First-principles data

Formula & Space group & System & Functional & Remark & Result & experimental value \\
\hline
zinc-blende SiGe & F-43m & - & PBEsol+D3(BJ) & without LO-TO splitting & top optical phonon 416 cm⁻¹ & Si0.5Ge0.5 (diamond-type random alloy, Fd-3m): highest zone-centre phonon = 490 cm⁻¹ (film, 300 K, Raman scattering) \\
MgSc2S4 (magnesium scandium sulfide) & Fd-3m & I-42d starting geometry & HSE06 & - & calculated smallest direct gap 2.622 eV & band gap = 3.0 eV (powder, 300 K, optical) \\
SnGe3 & R3m & (11-20) biaxial strain, ε = +1% & PBEsol & - & volume 26.1 Å³ per atom & - \\
ScBi3O6 & P3m1 & - & r2SCAN & - & calculated band gap 1.84 eV & - \\
NbW2CN2 & P-6m2 & - & LDA & doubtful: it includes the strain energy of another functional's geometry & energy of formation -0.85 eV per atom & - \\
Al2ScLaO6 & P4/mmm & in the LaYAl2O6 lattice & PBE & - & calculated band gap 1.91 eV & - \\
cristobalite-like boron phosphate & - & uniaxially strained by -0.5% along [100] & GW (G0W0 from PBEsol) & - & calculated band gap 10.62 eV & - \\
NbZr2HfO8 & Pmm2 & uniaxially strained by +1.6% along [001] & PBEsol & doubtful & density of states within about 0.4 eV of the Fermi level 0.261 states/eV per atom & - \\